marcasite-type RuSb$_2$ by r²SCANh → θ$_{Debye}$ 386 K; vs measured: Debye temperature = 359 K (single crystal, calorimetric, specific heat)
rock-salt LiH by PBE0 → θ$_{Debye}$ 1198 K; vs measured: Debye temperature = 1190 K (calorimetric, 7Li isotope, low-temperature value)